DFT results

Crystal & Space group & System & Theory & Calculated VBM–CBM gap [eV] & lab value \\
\hline
MgZn$_2$O$_3$ & I-4m2, no. 119 & under an applied pressure of 6 GPa & hybrid DFT (HSE06) & 3.16 & MgZn2O3 (alloy, P63mc): band gap 3.99 eV (film, optical transmission) \\
Cd$_3$Zn$_3$S$_4$Te$_2$ & P3m1, no. 156 & - & DFT (r2SCAN) & 0.87 & - \\